First-principles data

| Crystal | Space group | Case | Theory | Remark | Result | experiment |
|---|---|---|---|---|---|---|
| K4HgSb2 | R-3m | - | DFT (PBEsol) | doubtful | static dielectric constant κ 8.8 | - |
| monoclinic CuBi2MnO6 | No. 12 | - | PET-OMat-S (machine-learned potential) | not the ground state | atomic volume 12.7 Å^3/atom | - |
| trigonal YAlO3 | No. 156 | -2% (0001) biaxial strain | MACE-MPA-0 (machine-learned potential) | - | elastic strain energy 11.64 meV per atom; average in-plane stress (tensile positive) -7.319 GPa | - |
| trigonal In3Al3P5Sb | No. 156 | - | r2SCAN meta-GGA | - | lattice constant a 4.083 angstrom; lattice constant c 20.25 angstrom; mass density 3.988 g/cm^3; mean nearest-neighbor separation 2.468 angstrom | - |
| tetragonal TaZnGaAl | No. 119 | - | HISS | - | atomic volume 15.4 Å^3/atom | - |
| cubic Sr2InTaO6 | No. 225 | lattice parameters set to Sr2FeTaO6 values | SCAN | - | calculated band gap 5.05 eV | unstrained Sr2InTaO6 (P21/c): band gap 3.84 eV (powder, diffuse reflectance) |
| rhombohedral ordered Hf0.25Zr0.75Cl2 | No. 160 | - | SevenNet-0+D3(BJ) (machine-learned potential) | - | ΔEf -1.80 eV atom⁻¹ | - |
| hexagonal ZnS | No. 180 | - | rev-vdW-DF2 | - | atomic volume 18.1 Å^3/atom | ZnS (8-layer polytype, P63mc): volume 19.71 Å³/atom (diffraction) |
| orthorhombic Al5Sn | No. 65 | - | DFT (PBEsol) | - | room-temperature resistivity 5.5 micro-ohm cm | - |
| cubic MgZrIrNi | No. 216 | - | PBEsol+DMFT | - | largest persistent d-electron local moment in the paramagnet 0.104 μB; max. instantaneous d moment 0.995 μB; quasi-particle mass in units of the bare band mass 1.175 | - |
| rhombohedral ordered Cs0.5RbNa1.5Bi | No. 166 | - | PBEsol+D3(BJ) | - | atomic volume 39.9 Å^3/atom | - |
| tetragonal Rb2NaIrCl6 | No. 87 | - | HSE06 hybrid DFT | doubtful | directionally averaged hole effective mass (harmonic mean) 2.991 mₑ | - |